First-principles data

* TiSiO₄ (space group #65): WC direction-averaged hole mass m_h (harmonic mean) 1.717 m₀
* Ba₂UNiO₆ (barium uranium nickel oxide) (space group #225): r2SCAN meta-GGA arithmetic mean of the Voigt and Reuss shear moduli 58.57 GPa, isotropic Young's modulus in the Voigt–Reuss–Hill (VRH) scheme 152.1 GPa, C11 196.2 GPa, C12 90.92 GPa, C44 62.88 GPa, maximum site-projected spin moment 1.621 μ_B
* V2WO8 (space group P1), P1 order with 30% unlike pairs: r2SCAN meta-GGA average volume per atom 13 Å³ per atom
* Ge₁₀Sn₃SiC₂ (space group #8), +3.6% uniaxial deformation along [010]: r2SCAN meta-GGA average volume per atom 22 Å³ per atom
* Ca₂ZnSn intermetallic (space group #225): AM05 arithmetic mean of the Voigt and Reuss shear moduli 28.85 GPa, isotropic Young's modulus in the Voigt–Reuss–Hill (VRH) scheme 69.23 GPa, C11 65.58 GPa, C12 24.85 GPa, C44 36.44 GPa, Poisson's ratio ν_H in the Hill approximation 0.200
* Cd₅OTe₄ (space group #119), -1.2% uniaxial deformation along [001]: r2SCAN meta-GGA CBM effective mass 0.08 m₀
* TiFeIrZn intermetallic (space group #216), tetrahedral magnetic structure: DFT (PBEsol) net spin moment 0.0 μB per atom
* C₂H₁₈ZnN₂O₁₂S₂ (space group #2), 1 GPa: rVV10 CBM effective mass 0.75 m₀
* Ba₂Ca₂AsBiS (space group #107): r2SCAN meta-GGA average volume per atom 34 Å³ per atom
* In₂Co₂Ir₂ZrHf (space group #115): PBEsol+DMFT highest long-lived on-site d-electron moment in the paramagnetic (PM) phase 0.803 μ_B, maximum equal-time d-shell moment 1.552 μ_B, quasi-particle mass in units of the bare band mass 2.463
* NpSn₃ intermetallic (space group #221): HISS calculated VBM–CBM gap 0.0 eV; vs observed: band gap = 0 eV (a metal, no gap)
* Ca₂Cu₃AlGe₄ (calcium copper aluminum germanide) (space group #115): PET-OMat-S (machine-learned potential) arithmetic mean of the Voigt and Reuss shear moduli 35.59 GPa, isotropic Young's modulus in the Voigt–Reuss–Hill (VRH) scheme 92.06 GPa, C11 107.3 GPa, C12 48.45 GPa, C13 57.30 GPa, C33 133.8 GPa
* Na₃Ba₃Sb₂Bi (space group #189): PET-OMat-S (machine-learned potential) (remark: without LO-TO splitting) top zone-centre optical mode 161 cm⁻¹
* L10 martensite GaNi₂Fe: v2-sregTM calculated VBM–CBM gap 0.0 eV
* NiMnBa₂As₂N (space group #1), 120° magnetic spiral: r2SCAN meta-GGA calculated VBM–CBM gap 0.0 eV
* C₈O₄S₂ (space group #58), with the lattice vectors of C₈O₄Se₂: rVV10 calculated VBM–CBM gap 1.4 eV
* BaCu₂SnGe (barium copper tin germanide) (space group #107), +2.4% (001) biaxial strain: optB88-vdW electronic DOS in a window of about ±0.2 eV centered on the Fermi energy 0.427 states/eV per atom
* dimorphite (As4S3) (space group Pnma), at 2 GPa: N12 CBM effective mass 0.88 m₀
* InSiTe₃ (space group #162), +1% (0001) biaxial strain: DFT-LDA calculated lowest direct bandgap 0.622 eV
* Sc3InAl2N6 (space group Amm2), -2.4% uniaxial strain along [010]: PET-OMAD-S (machine-learned potential) ΔE vs. the undeformed cell 5.850 meV per atom, applied uniaxial stress (σ > 0 for tension) -7.795 GPa
* Ba3In2O6 (space group I4/mmm), -2.4% biaxial strain in the (001) plane: vdW-DF2 average volume per atom 18 Å³ per atom; vs observed: unstrained Ba3In2O6 (I4/mmm): volume = 17.33 Å³/atom (diffraction)
* CuGa₂Te₄ (copper gallium telluride) (space group #39): HISS (remark: doubtful: it includes the strain energy of another functional's geometry) ΔE vs. I-42m order 13.85 meV per atom
* Yb₂AgAuIn₄ intermetallic (space group #38), -1.5% uniaxial deformation along [010]: DFT-LDA (remark: doubtful) electronic DOS in a window of about ±0.2 eV centered on the Fermi energy 0.338 states/eV per atom
* Ti₃IrCu₂Al₃ intermetallic (space group #189), 12 GPa: r2SCAN meta-GGA average volume per atom 14 Å³ per atom
* Nb₄W₅ intermetallic (space group #139), +1.2% uniaxial deformation along [110]: HSE06 hybrid DFT average volume per atom 17 Å³ per atom
* Y₅Ti₃N₈ (yttrium titanium nitride) (space group #166), C2/m chemical order, 50% hetero-pairs: DFT-LDA electronic DOS in a window of about ±0.4 eV centered on the Fermi energy 0.285 states/eV per atom
* Fe₃Mn₂Pt₄Au₃ intermetallic (space group #10), with the lattice vectors of Fe₃Mn₂Pt₄Ni₃: HSE06 hybrid DFT calculated VBM–CBM gap 0.0 eV
* ThMn2Si2 (space group I4/mmm), spins parallel: HSE06 hybrid DFT electronic DOS in a window of about ±0.4 eV centered on the Fermi energy 0.399 states/eV per atom, spin polarization near E_F -46.23 %, maximum site-projected spin moment 3.420 μ_B; vs observed: ThMn2Si2 (tetragonal, I4/mmm): ordered moment = 1.75 μB (for Mn)
* Pd₃IrGe₄ (palladium iridium germanide) (space group #12), with the lattice vectors of Co₃IrGe₄: r2SCAN meta-GGA electronic DOS in a window of about ±0.2 eV centered on the Fermi energy 0.300 states/eV per atom
* Pb₂Sc₂O₅ (lead scandium oxide) (space group #123), with the lattice vectors of Ba₂Sc₂O₅: mBEEF direction-averaged hole mass m_h (harmonic mean) 0.829 m₀
* Ga₂AlCu₄BS₈ (space group #5), -0.5% (001) biaxial strain: DFT (PBEsol) calculated VBM–CBM gap 1.5 eV
* InBAsSb (space group #123): r2SCAN meta-GGA average volume per atom 21 Å³ per atom